- Cs2NaBiCl6 (Fm-3m): r2SCANh calculated widest gap near the Fermi level 4.780 eV, calculated gap between filled and empty levels 4.780 eV [lab value: optical gap 3.42 eV (UV-vis absorption)]
- monoclinic Cs2NH5 (Cm): PET-MAD-S 1.6+D3(BJ) (machine-learned potential) bulk modulus 10 GPa
- Ir2Si (Pnma), (100) surface, 10.5 Å film: HSE06 hybrid DFT work function 4.9 eV
- trigonal Al3CuNiPt (P3m1), neutral platinum vacancy, 36-atom supercell, elemental reference states: r2SCAN-L (remark: doubtful: it includes the strain energy of another functional's geometry) formation energy 2.0 eV